[vdW-DF3-opt1] Mg₃VIr₄ (space group R-3m): electronic DOS in a window of about ±0.2 eV centered on the Fermi energy = 0.407 states/eV per atom
[MACE-MPA-0 (machine-learned potential)] B₄NPAs₂ (space group P-4m2) (remark: doubtful: it relaxed to a cell whose proportions differ from the given one's by over 8%; without LO-TO splitting): maximum zone-center phonon frequency (no LO-TO splitting) = 771 1/cm
[PET-MAD-S 1.6 (machine-learned potential)] Hg4Sn2S3Te3 (space group P3m1): softest optical mode frequency at q = 0 (negative if unstable) = -88.58 1/cm
[PET-OMat-S (machine-learned potential)] Mg₂GdPt₉ (space group R-3m): bulk modulus B = 164 GPa
[PBEsol] Zr₂Ag₂Tl₃Sn (space group Fmmm): bulk modulus B = 96 GPa
[HSE06] AgCd₂GaSe₄ (space group Cm), +2% biaxial strain in the (010) plane: calculated direct band gap = 0.570 eV; vs observed: unstrained AgCd2GaSe4 (Pmn21): band gap 1.7 eV (293 K, optical absorption edge)
[PBEsol] Cd2PtO4 (space group Cmmm) (remark: doubtful: the gap is so narrow that the bands may be inverted): average electron effective mass = 0.26 m₀
[BLYP] hexagonal La₂O₃, +1% uniaxial strain along [11-20]: calculated energy gap = 3.95 eV; vs observed: unstrained La2O3 (P-3m1): band gap 5.5 eV (optical edge)
[PBEsol] BaAg₂PbSSe₃ (space group Cm): electronic DOS in a window of about ±0.2 eV centered on the Fermi energy = 0.542 states/eV per atom
[PBEsol] Ti₂GeN (space group R-3m): Debye temperature from elastic constants = 431.4 K
[AM05] Ti₂WMoCo₈ (space group P3m1), at 6 GPa: magnetic moment = 0.37 Bohr magnetons per atom
[AK13] NS (space group P2₁/c) (remark: doubtful): orientationally averaged effective hole mass (harmonic average) = 2.574 m₀
[TASK] Lu₂CCl₂ (space group R-3m), +2% uniaxial strain along [1-100], other dimensions held (remark: doubtful): orientationally averaged effective hole mass (harmonic average) = 1.106 m₀
[PBEsol] FePdB₂ (space group Imma), on the lattice of FeNiB2: calculated energy gap = 0.00 eV
[EAM (force field)] Ti₂W₅ (space group C2/m): cell volume per atom = 16.3 Å³ per atom
[HSE12s] UPdSb₂ (space group P4/nmm): electronic DOS in a window of about ±0.4 eV centered on the Fermi energy = 0.364 states/eV per atom, maximum spin magnetic moment on a single atom = 1.986 Bohr magnetons
[r²SCAN] V₂Cr₂Al₅ (space group Immm), +1% biaxial strain in the (001) plane: electronic DOS in a window of about ±0.2 eV centered on the Fermi energy = 0.577 states/eV per atom, spin polarisation in the vicinity of the Fermi level = -40.47 %, maximum spin magnetic moment on a single atom = 3.250 Bohr magnetons, strain energy per atom = 6.680 meV per atom, avg. in-plane stress (+ = tension) = 1.929 GPa
[AM05] Ag₃Co₃Al (space group R3m), no spin (remark: doubtful: it includes the strain energy of another functional's geometry): total energy with respect to the ferromagnetically initialised solution = 95.77 meV per Co atom
[HSE06] Mg₂SnSiN₄ (space group I-42m): cell volume per atom = 12.0 Å³ per atom
[HSE06] CdZrN2 (space group I41/amd): calculated direct band gap = 2.693 eV
[PBEsol] CrHfF6 (space group I4/mmm), spins alternating (001) planes: maximum spin magnetic moment on a single atom = 3.691 Bohr magnetons, energy difference ΔE relative to the ferromagnetically initialised solution = -1.45 meV per Cr atom
[AM05] AgAlSe2 (space group P-4m2), -1.5% biaxial strain in the (001) plane: calculated direct band gap = 0.794 eV; vs observed: unstrained AgAlSe2 (chalcopyrite, I-42d): band gap 2.55 eV
[HSE06] brannerite-type ZnV₂O₆: calculated direct band gap = 3.680 eV, orientationally averaged effective hole mass (harmonic average) = 1.208 m₀; vs observed: smallest direct gap 2.6 eV (powder, diffuse reflectance)
[r²SCAN] Ba₂Sc₂Sn₂O (space group I4/mmm): formation energy from the elements = -1.51 eV per atom